Q: What does MACE-MPA-0 (machine-learned potential) give for tetragonal ordered Cd0.5Zn0.5O [No. 123] (keeping the MgZnO2 lattice) (remark: without LO-TO splitting)?
A: The highest optical phonon frequency at Γ is 642 cm⁻¹.

Q: What does GGA-PBEsol give for cubic Ta2MoHg [No. 225] (remark: without LO-TO splitting)?
A: The highest optical phonon frequency at Γ is 188 cm⁻¹.

Task: estimate the PBE+D3 result for GaAlBi2 [P3m1] (on the lattice of GaAlSb2) (remark: without LO-TO splitting).
Answer: highest optical phonon frequency at Γ 322 cm⁻¹

Q: What does GGA-PBEsol give for tetragonal iridium oxide [No. 136] (-3% axial strain along [110] at fixed cross-section) (remark: without LO-TO splitting)?
A: The highest optical phonon frequency at Γ is 837 cm⁻¹.
Measurements on unstrained IrO2 (rutile, P42/mnm) find a highest zone-centre phonon of 752 cm⁻¹ (Raman scattering).

Q: What does GGA-PBEsol give for orthorhombic ordered W0.25Mo0.75 [No. 65] (-4.5% axial strain along [010] at fixed cross-section) (remark: without LO-TO splitting)?
A: The highest optical phonon frequency at Γ is 287 cm⁻¹.

Task: estimate the DFT-LDA result for δ-tungsten mononitride (-1.6% axial strain in the [1-100] direction) (remark: without LO-TO splitting).
Answer: highest optical phonon frequency at Γ 512 cm⁻¹

Task: estimate the r2SCAN meta-GGA result for MgO [F-43m] (remark: without LO-TO splitting).
Answer: highest optical phonon frequency at Γ 516 cm⁻¹
When MgO (rocksalt, Fm-3m) is measured, the highest zone-centre phonon is 401 cm⁻¹ (powder, IR absorption).

Task: estimate the GGA-PBEsol result for cubic RhCu [No. 221] (remark: without LO-TO splitting).
Answer: highest optical phonon frequency at Γ 247 cm⁻¹